First-principles data

Crystal, Space group, Case, Functional, Remark, Highest phonon wavenumber at q = 0 (without LO–TO splitting) [1/cm], experiment
beta-tin silicon, I41/amd, -1.2% [110] uniaxial strain, PBE, without LO-TO splitting, 344, unstrained Si (Fd-3m): highest zone-centre phonon = 520 cm⁻¹ (Raman scattering)
cubic Be2CrCo, Fm-3m, -, MACE-MPA-0 (machine-learned potential), without LO-TO splitting, 524, -
tetragonal FeIr2Ni, P4/mmm, -, SevenNet-l3i5 (machine-learned potential), not the ground state; without LO-TO splitting, 345, -
rhombohedral CsNbF6 (cesium hexafluoroniobate), R-3, -1% [0001] uniaxial strain, PBEsol, without LO-TO splitting, 657, -
B2 W0.5Mo0.5, -, -, PBE, without LO-TO splitting, 180, -
orthorhombic ordered Sn0.5Si0.5O2, Cmmm, pressure: 8 GPa, MACE-MPA-0+D3(BJ) (machine-learned potential), without LO-TO splitting, 878, -
orthorhombic ordered In0.5Ga0.5P0.5Sb0.5, Pmm2, -2.4% equibiaxial strain in (001), CHGNet 0.3.0 (machine-learned potential), doubtful: it relaxed to a cell whose proportions differ from the given one's by over 8%; without LO-TO splitting, 220, -
GdRu4Ga8, I4/mmm, -, PET-OMat-S (machine-learned potential), without LO-TO splitting, 268, -
antiperovskite La3AlN, Pm-3m, -, MACE-MPA-0 (machine-learned potential), without LO-TO splitting, 207, -
monoclinic ordered HgS0.75Se0.25, C2/m, -, SevenNet-l3i5 (machine-learned potential), without LO-TO splitting, 214, -
wurtzite cadmium sulfide, -, -, LDA, without LO-TO splitting, 302, "CdS (F-43m): highest zone-centre phonon = 246 cm⁻¹ (film, 4.1 nm, 100 K, in situ resonant Raman)"
orthorhombic TaVO4, Pmmm, -, PET-OMat-S (machine-learned potential), without LO-TO splitting, 740, -